Simulation summary

intermetallic Ni5Cu2Sn (I4/mmm); vdW-DF-cx; density of states within about 0.2 eV of the Fermi energy: 0.948 states/eV per atom
Co4CP (Fddd); HSE06 hybrid DFT; calculated energy gap: 0.00 eV
iron niobium sulfide (FeNb2S6) (Cm), Cm order with 56% unlike pairs; mTASK; density of states within about 0.4 eV of the Fermi energy: 0.185 states/eV per atom; spin polarisation of the electronic states near the Fermi level: 40.12 %; maximum site-projected spin moment: 2.156 μ_B
Hf3SSe3Te2 (Cm), -0.75% uniaxial strain along [010]; rev-vdW-DF2; density of states within about 0.2 eV of the Fermi energy: 0.149 states/eV per atom; energy relative to the unstrained structure: 0.447 meV atom⁻¹; tension-positive uniaxial stress: -0.607 GPa
zirconium hafnium aluminum nitride (Zr4HfAlN6) (C2/m), +0.5% biaxial strain in the (001) plane; HSE06 hybrid DFT; calculated energy gap: 0.00 eV
intermetallic Ni2AgCuIn2 (P-6m2); r²SCAN+rVV10; average volume per atom: 15.1 Å³ per atom
SC16 GaAs (Pa-3), -1.5% uniaxial strain along [111]; N12; average volume per atom: 20.5 Å³ per atom; vs experimental value: unstrained GaAs (F-43m): volume 22.59 Å³/atom (diffraction)
cesium potassium sulfide (CsK3S2) (Ibam); HSE06 hybrid DFT; formation enthalpy: -1.10 eV per atom